{"compound": "MoWTe4", "space_group": "Pmn2_1", "system": "atomically thin sheet, number of layers: 2", "method": "optB88-vdW", "remark": "doubtful: the result may have an error that comes from the set-up or the analysis", "electron work function [eV]": 4.55}
{"compound": "Mo2SeTe3", "system": "atomically thin sheet", "method": "PBEsol", "remark": "doubtful", "electron work function [eV]": 4.52}
{"compound": "NbHfO4(001) surface", "space_group": "I4_1/a", "system": "film thickness 10.4 Å", "method": "PBE", "electron work function [eV]": 3.72}
{"compound": "Cu2GeSe3", "space_group": "Cc", "system": "(010) surface, 5.9 Å film", "method": "PBEsol", "electron work function [eV]": 5.35}
{"compound": "NiPdB(100) surface", "space_group": "Pmn2_1", "system": "film thickness 7.7 Å", "method": "PBE", "electron work function [eV]": 4.98}
{"compound": "GaInS3(001) surface", "space_group": "C2/m", "system": "film thickness 14.0 Å", "method": "LDA", "electron work function [eV]": 5.70}
{"compound": "rhombohedral Bi(0001) surface", "system": "film thickness 11.6 Å", "experimental value": "Bi (rhombohedral, R-3m): work function = 4.34 eV", "method": "LDA", "remark": "doubtful", "electron work function [eV]": 4.28}
{"compound": "CoFe4(001) surface", "space_group": "I4/mmm", "system": "film thickness 21.4 Å", "method": "PBE", "electron work function [eV]": 3.88}
{"compound": "TlBi", "space_group": "F-43m", "system": "(110) surface, 12.4 Å film", "method": "PBE", "electron work function [eV]": 4.19}
{"compound": "CoNiSi4", "space_group": "R-3m", "system": "(11-20) surface, 7.5 Å film", "method": "PBEsol", "electron work function [eV]": 5.03}
{"compound": "Nb2WMo2", "space_group": "Fmm2", "system": "(010) surface, 9.1 Å film", "method": "PBEsol", "electron work function [eV]": 4.22}
{"compound": "Au", "space_group": "Fm-3m", "system": "(111) surface, 9.4 Å film", "experimental value": "work function = 5.31 eV ((111) face)", "method": "PBE+D3", "electron work function [eV]": 5.22}
{"compound": "Au3K2", "system": "(100)-cut slab, around 7 Å in thickness", "method": "PBEsol+D3(BJ)", "electron work function [eV]": 3.22}
{"compound": "Cu2Sb-type MnAlGe", "space_group": "P4/nmm", "system": "(100) surface, 5.8 Å film", "method": "LDA", "electron work function [eV]": 4.54}
{"compound": "GaLiNaH2", "system": "(110)-cut slab, slab thickness of about 8 Å, indexed in the ordered cell, Na atoms nearest the surface replaced with Rb", "method": "PBE", "electron work function [eV]": 1.46}
{"compound": "TiTa2C3(001) surface", "space_group": "Immm", "system": "film thickness 18.8 Å", "method": "LDA", "electron work function [eV]": 4.37}
{"compound": "HfSeTe", "system": "I-on-Te substitution (I(Te)) in a sheet, 14.3% I-doped", "method": "SCAN", "remark": "doubtful", "electron work function [eV]": 4.61}
{"compound": "Sb", "system": "(0001) film, about 15 Å thick", "method": "PBEsol", "electron work function [eV]": 4.33}
{"compound": "CrB", "system": "(001)-cut slab, ca. 9 Å thick, outermost chromium exchanged for niobium", "method": "PBEsol", "electron work function [eV]": 3.82}
{"compound": "pyrite-type Bi2Pt(001) surface", "system": "film thickness 10.1 Å", "method": "PBE", "electron work function [eV]": 4.14}
{"compound": "RuFe2Ni", "space_group": "P4/mmm", "system": "(110) surface, 4.2 Å film", "method": "PBE", "remark": "doubtful: the cells may differ in a second way, such as a distortion that only some of them made, so their differences needn't come from the stated change", "electron work function [eV]": 4.61}
{"compound": "Cu2Ca3O4Cl2(101) surface", "space_group": "I4/mmm", "system": "film thickness 3.8 Å", "method": "LDA", "electron work function [eV]": 5.52}
{"compound": "LaMnFeGe2", "space_group": "I-4m2", "system": "(100) surface, 4.1 Å film", "method": "PBE", "electron work function [eV]": 3.73}
{"compound": "Sc3InN4", "space_group": "R-3m", "system": "(11-20) surface, 4.8 Å film", "method": "PBEsol", "electron work function [eV]": 3.67}
{"compound": "PbSiC2(11-20) surface", "space_group": "R3m", "system": "film thickness 5.1 Å", "method": "PBE+D3", "electron work function [eV]": 4.59}
{"compound": "C1b MnNiSb(110) surface", "system": "film thickness 10.3 Å", "method": "PBEsol", "electron work function [eV]": 4.52}
{"compound": "FeCo(010) surface", "space_group": "Cmmm", "system": "film thickness 8.0 Å", "method": "PBEsol", "electron work function [eV]": 5.05}
{"compound": "Nb2CS2", "system": "atomically thin sheet", "method": "r2SCAN", "electron work function [eV]": 5.72}
{"compound": "B2CTe", "space_group": "P3m1", "system": "atomically thin sheet, number of layers: 5", "method": "rev-vdW-DF2", "remark": "doubtful", "electron work function [eV]": 3.26}
{"compound": "TiTaNbC3", "space_group": "I4mm", "system": "(110) surface, 4.4 Å film", "method": "LDA", "electron work function [eV]": 3.66}
{"compound": "Ni3Pd2(100) surface", "space_group": "C2/m", "system": "film thickness 7.4 Å", "method": "r2SCAN", "electron work function [eV]": 4.71}
{"compound": "hcp Co(0001) surface", "space_group": "P6_3/mmc", "system": "film thickness 4.0 Å", "experimental value": "work function = 5.1 eV (hcp, (0001) face, 300 K, photoemission)", "method": "LDA", "electron work function [eV]": 3.83}